{"formula": "BiBPAs", "sg": "R3m", "xc": "r²SCAN", "volume [Å³ per atom]": 22}
{"formula": "PbSi₄CGe₄", "sg": "R3m", "xc": "PET-MAD-S 1.6 (machine-learned potential)", "volume [Å³ per atom]": 21}
{"formula": "barium calcium tungsten sulfide (Ba₂CaWS₆)", "sg": "I4/m", "case": "-1% biaxial strain in the (001) plane", "xc": "PBEsol", "volume [Å³ per atom]": 24}
{"formula": "CuAsSe₂", "sg": "P-4m2", "xc": "AM05", "remark": "doubtful: it relaxed to a cell whose proportions differ from the given one's by over 8%", "volume [Å³ per atom]": 25}
{"formula": "In₄As₃P", "sg": "P-43m", "xc": "LDA", "volume [Å³ per atom]": 27}
{"formula": "InBAsSb", "sg": "P3m1", "xc": "PET-MAD-S 1.6 (machine-learned potential)", "volume [Å³ per atom]": 23}
{"formula": "gallium aluminum antimonide (GaAl₂Sb₃)", "sg": "Imm2", "case": "+1.5% uniaxial strain along [010]", "xc": "PBEsol", "volume [Å³ per atom]": 29}
{"formula": "La2Rh2Li", "sg": "P4/mbm", "xc": "PBEsol", "volume [Å³ per atom]": 22}
{"formula": "InGa3N4", "sg": "Cm", "xc": "CHGNet 0.3.0 (machine-learned potential)", "volume [Å³ per atom]": 13}
{"formula": "PdNiTe4", "sg": "P2/m", "case": "-1.5% biaxial strain in the (001) plane", "xc": "PBE+D3(BJ)", "volume [Å³ per atom]": 22}
{"formula": "gallium vanadium carbide (GaVC₂)", "sg": "Cm", "case": "+1.5% biaxial strain in the (001) plane", "xc": "PET-OMAD-S (machine-learned potential)", "volume [Å³ per atom]": 12}
{"formula": "rock-salt SrS", "sg": "Fm-3m", "case": "+1.2% biaxial strain in the (110) plane", "xc": "PBE", "volume [Å³ per atom]": 28, "measured": "unstrained SrS (Fm-3m): volume 27.27 Å³/atom (diffraction)"}
{"formula": "PbSi₆C", "sg": "P1", "xc": "PBEsol", "volume [Å³ per atom]": 19}
{"formula": "Mn2Ru2O7", "sg": "Fd-3m", "xc": "PBE+U", "volume [Å³ per atom]": 11}
{"formula": "HfSi2N4", "sg": "Cc", "case": "-3.6% uniaxial strain along [100]", "xc": "r²SCAN", "volume [Å³ per atom]": 10}
{"formula": "hafnium vanadium oxide (HfVO₄)", "sg": "P2₁2₁2", "xc": "PET-OMat-S (machine-learned potential)", "volume [Å³ per atom]": 11}